PtSSe in P3m1, at 4 gigapascals by HSE06+D3(BJ) -> DOS within ~0.4 eV of E_F 0.143 states/eV per atom
Ca₂O₂Br₃ in C2/m by SevenNet-l3i5 (machine-learned potential) -> V/N 28 Å^3/atom
GaAl₃As₂Bi₂ in P3m1, lattice fixed to that of GaAl₃As₂Sb₂ by LAK -> DOS within ~0.2 eV of E_F 0.028 states/eV per atom
RbPdO₆Br in P312 by PBEsol -> V/N 15 Å^3/atom
Sc₂HfIn in P4/mmm by r2SCAN -> V/N 23 Å^3/atom
ScBiSe2Cl2 in Cm by LDA (remark: doubtful: it includes the strain energy of another functional's geometry) -> ΔH_mix relative to BiSeCl (P63mc) and ScSeCl (P63mc) -14.10 meV/atom
RuIn3 in P42/mnm, -1% biaxial strain in the (110) plane by r2SCAN -> relative change in the (110) interplanar spacing 0.706 %
CuZnIn in F-43m by SCAN -> calculated electronic band gap 0.0 eV
BaCaSr4In2O2 in I4/mmm by PBEsol -> DOS within ~0.4 eV of E_F 0.643 states/eV per atom, Voigt–Reuss–Hill shear modulus 23.79 GPa, VRH Young's modulus 60.10 GPa, highest Γ-point phonon frequency of the simulation cell 302.2 cm^-1, Voigt-Reuss-Hill Poisson ratio ν_VRH 0.263, v_L (polycrystal) 3.906 km/s
Ti₂InN in R-3m by HSE06 (remark: without LO-TO splitting) -> highest optical phonon frequency at Γ 591 cm^-1
Be2Mg2STe3 in P-4m2 by MS0 -> calculated electronic band gap 2.5 eV
VMnGa₂ in F-43m by SG4 -> DOS within ~0.2 eV of E_F 0.177 states/eV per atom, mean Fermi velocity ⟨v_F⟩ 2.196 10⁵ m/s
BiSI in C2/m by GLLB-SC -> calculated lowest direct bandgap 2.935 eV [experiment: BiSI (Pnma): smallest direct gap = 1.63 eV (room-temperature photoluminescence peak)]
Mo₂MnVPt₄ in Cmmm, lattice fixed to that of Ta₂MnVPt₄ by r2SCAN (remark: doubtful) -> mean NN distance 2.751 Å, ⟨d_NN⟩ (Mo site, 12-fold coordination) 2.780 Å
A-type Gd₂O₃ by SevenNet-0 (machine-learned potential) -> V/N 14 Å^3/atom [experiment: Gd2O3 (Ia-3): volume = 15.70 Å³/atom (diffraction)]
In₂Ge₂ScGaSe₆ in C2 by r2SCAN (remark: without LO-TO splitting) -> highest optical phonon frequency at Γ 221 cm^-1
Pb₃Ge₂S₂Se₃ in R3m by r2SCAN -> calculated lowest direct bandgap 0.703 eV
Mg₂Sc₂Ni in I4/mmm, (001) plane strained biaxially by -1% by HSE06 (remark: without LO-TO splitting) -> highest optical phonon frequency at Γ 272 cm^-1
CoNiCuSn₂ in P3m1 by PBEsol -> incompressibility 141 GPa
ZrScAg₈ in P4/m by r2SCAN+SOC -> DOS within ~0.2 eV of E_F 0.230 states/eV per atom
CdPbPAs in R3m by HSE06 (remark: doubtful: it includes the strain energy of another functional's geometry) -> enthalpy of formation 0.0 eV/atom
IrRu in I4₁/amd by PBEsol -> DOS within ~0.2 eV of E_F 0.916 states/eV per atom, mean Fermi velocity ⟨v_F⟩ 6.544 10⁵ m/s, direction-averaged Drude plasma frequency 9.730 eV, ω_p (basal plane) 9.865 eV, Drude plasma energy ħω_p along the c axis 9.455 eV, direction-averaged ρλ 4.083 10⁻¹⁶ Ω m²
Hf₄RuAlC₂ in P-6m2 by r2SCAN -> enthalpy of formation -0.7 eV/atom
CoPt in Pmma by HISS (remark: not the ground state) -> V/N 14 Å^3/atom [experiment: CoPt (P4/mmm): volume = 13.34 Å³/atom (diffraction)]